Simulation summary

GeH3Cl (Cmc21), at 4.5 GPa
functional: GW (G0W0 from HSE06)
theoretical smallest direct gap: 7.564 eV

LiSiNO (Pmmn, orthorhombic), at the lattice parameters of LiTiNO
functional: RS-DDH
theoretical smallest direct gap: 4.870 eV

Te4Bi3AsSe2 (Cm, monoclinic)
functional: HSE06+D3(BJ)
theoretical smallest direct gap: 0.322 eV
hole mass (harmonic mean over directions): 0.115 m_e

ordered CdS0.5Se0.25Te0.25 (R3m, rhombohedral)
functional: r²SCAN0
theoretical smallest direct gap: 1.666 eV

ordered Cd0.25Hg0.25Zn0.5Se (P-42m, tetragonal)
functional: SG4
theoretical smallest direct gap: 0.342 eV

BaMgBiF (P4/nmm, tetragonal), +2% (001) biaxial strain, out-of-plane dimension fixed
functional: PBE0
theoretical smallest direct gap: 2.213 eV
experimental value: unstrained BaMgBiF (LaOAgS-type (1111) tetragonal, P4/nmm): band gap 0.9 eV (powder, diffuse reflectance)

PbS (P21/m), at 1.5 GPa
functional: HSE06
theoretical smallest direct gap: 1.279 eV
experimental value: PbS (rocksalt, Fm-3m) at ambient pressure: smallest direct gap 0.41 eV (300 K)

4H-SnS2 (P63mc, hexagonal), under +5.4% shear between [0001] and [1-100]
functional: evGW0@r²SCAN
theoretical smallest direct gap: 2.876 eV
experimental value: unstrained SnS2 (CdI2 type, P-3m1): smallest direct gap 2.88 eV (single crystal, forbidden direct transitions, optical absorption)

K4IBrCl2F4 (Amm2, orthorhombic), biaxial ε∥ = -1.5%, (001) plane
functional: ωB97X
theoretical smallest direct gap: 8.352 eV

NO2 (P-1), at 8 GPa
functional: sX-LDA
theoretical smallest direct gap: 3.662 eV

TaRhSn (F-43m)
functional: HSE06
theoretical smallest direct gap: 2.084 eV

AlN (Fm-3m, cubic), biaxial ε∥ = -1%, (110) plane
functional: AM05
theoretical smallest direct gap: 5.938 eV
experimental value: AlN (F-43m): smallest direct gap 5.93 eV (film, spectroscopic ellipsometry)